HSE gives HfF$_4$ (C2/c) a theoretical band gap of 7.8 eV.

DD-RSH-CAM with spin-orbit coupling predicts that Ga2Si2O7 (P21/c) has a theoretical band gap of 8.0 eV.

r²SCAN gives SnNb16V15O80 (Cm) a theoretical band gap of 0.0 eV.

HSE predicts that AgMgF$_3$ (R$\bar{3}$c) has a theoretical band gap of 4.3 eV.

HSE gives Li3TaO4 (P2/c) a theoretical band gap of 6.2 eV. Experimentally, Li3TaO4 (alloy, Fm-3m) has a band gap of 4.65 eV.

GW (G₀W₀@r²SCAN) predicts that Ca$_4$N$_2$S (Cmcm) has a theoretical band gap of 2.1 eV.

r²SCAN+rVV10 predicts that La$_4$Al$_3$O$_{10}$ (I4/mmm) has a theoretical band gap of 0.0 eV.

an optimally tuned hybrid with spin-orbit coupling predicts that cubic spinel ZnIn$_2$O$_4$ has a theoretical band gap of 3.5 eV.